Ag4Al3 (Immm), -1% biaxial strain in the (001) plane; vdW-DF-cx; near-Fermi-level density of states (DOS, window half-width ≈ 0.2 eV) 0.255 states/eV per atom
ordered Sn0.75Ge0.25Te (Pm, No. 6); rVV10; min. optical phonon freq. at Γ (imag. as negative) 14.78 cm-1
AlB3N4 (P-43m), -1.5% uniaxial strain along [110]; HSE06 hybrid DFT; calculated energy band gap 4.82 eV
beta-cristobalite SiO2 (I-42d, No. 122), +3% biaxial strain in the (100) plane; DD-RSH-CAM; calculated energy band gap 10.86 eV [expt.: unstrained SiO2 (phase not stated): band gap = 9.0 eV (indirect)]
alpha-Ti (P63/mmc), +1.2% biaxial strain in the (10-10) plane; DFT (PBEsol); near-Fermi-level density of states (DOS, window half-width ≈ 0.2 eV) 1.159 states/eV per atom; Fermi velocity averaged over the Fermi surface 2.649 10⁵ m/s; ΔE vs. the undeformed cell 3.238 meV per atom; mean in-plane stress (negative in compression) 2.342 GPa
MgNaPO4 (I-4, No. 82), at 20 GPa; DFT (PBEsol); mean atomic volume 10.9 Å³/atom [expt.: MgNaPO4 (P212121) at ambient pressure: volume = 10.93 Å³/atom (293 K, diffraction)]
ZrHf2S2Te4 (C2/m, No. 12); rVV10; near-Fermi-level density of states (DOS, window half-width ≈ 0.4 eV) 0.244 states/eV per atom
ordered InAs0.75Sb0.25 (R3m, No. 160); DFT (PBEsol); mean atomic volume 29.8 Å³/atom